[GGA-PBEsol] tetragonal B3N2P in I-4m2, No. 119, +2% biaxial strain in the (100) plane: mean atomic volume = 7.9 Å³/atom
[DFT-LDA] KO in P63/mmc: mean atomic volume = 16.2 Å³/atom [experiment: KO (Cmce): volume = 19.10 Å³/atom (diffraction)]
[SevenNet-l3i5 (machine-learned potential)] AlTi2C MAX phase in P63/mmc, No. 194, -0.75% biaxial strain in the (0001) plane: mean atomic volume = 13.8 Å³/atom
[PET-OMAD-S (machine-learned potential)] tetragonal Au2Y in I4/mmm, No. 139: mean atomic volume = 20.1 Å³/atom
[GGA-PBEsol] tetragonal GaBP2 in P-4m2, No. 115: mean atomic volume = 15.5 Å³/atom
[MACE-MPA-0 (machine-learned potential)] WC-type vanadium nitride in P-6m2, No. 187: mean atomic volume = 8.8 Å³/atom [experiment: VN (Fm-3m): volume = 8.82 Å³/atom (293 K, diffraction)]
[GGA-PBEsol] SrCu2P2 in I4/mmm: mean atomic volume = 16.2 Å³/atom
[GGA-PBEsol] cubic YP (yttrium phosphide) in Fm-3m, No. 225: mean atomic volume = 22.0 Å³/atom [experiment: volume = 22.57 Å³/atom (diffraction)]
[r²SCAN] B1 hafnium carbide: mean atomic volume = 12.5 Å³/atom
[GGA-PBEsol] 2H-silicon carbide in P63mc, No. 186, at 6 GPa: mean atomic volume = 10.1 Å³/atom [experiment: SiC (P63mc) at ambient pressure: volume = 10.34 Å³/atom (diffraction)]
[DFT-LDA] L12 Al3Lu: mean atomic volume = 17.4 Å³/atom
[MACE-MPA-0 (machine-learned potential)] hexagonal RuTa2N3 in P-62m, No. 189: mean atomic volume = 11.1 Å³/atom